## U$_{3}$CaP$_{4}$ in #65
DFT-r2SCAN results
net magnetic moment μ: 0.94 μ_B/atom

## AgMn(PO4)2 in P-1
r2SCAN+U results
net magnetic moment μ: 0.17 μ_B/atom

## Co$_{6}$Hf$_{2}$B in #123
DFT-r2SCAN results
net magnetic moment μ: 0.33 μ_B/atom

## Np$_{2}$Sr$_{2}$O$_{7}$ in #11
DFT-r2SCAN results
net magnetic moment μ: 0.00 μ_B/atom

## NiFe in #12
DFT-r2SCAN results
net magnetic moment μ: 1.75 μ_B/atom
expt.: NiFe (alloy, Fm-3m): saturation moment per atom 1.64 μB (magnetic induction)

## IrFeCsO$_{6}$ in #149
r2SCAN+U results
net magnetic moment μ: 0.00 μ_B/atom

## MgNi5Sb in P4/mmm
DFT-r2SCAN results
net magnetic moment μ: 0.00 μ_B/atom

## VSbS$_{4}$ in #12
r2SCAN+rVV10 results
net magnetic moment μ: 0.00 μ_B/atom

## Np$_{2}$CdK$_{3}$O$_{9}$ in #164
DFT-r2SCAN results
net magnetic moment μ: 0.00 μ_B/atom

## SrCe3V4O16 in P-4m2
r2SCAN+U results
net magnetic moment μ: 0.08 μ_B/atom

## OsCeSr$_{2}$O$_{6}$ in #14
DFT-r2SCAN results
net magnetic moment μ: 0.00 μ_B/atom

## TiV2O4 in Fd-3m
r2SCAN+U results
net magnetic moment μ: 0.00 μ_B/atom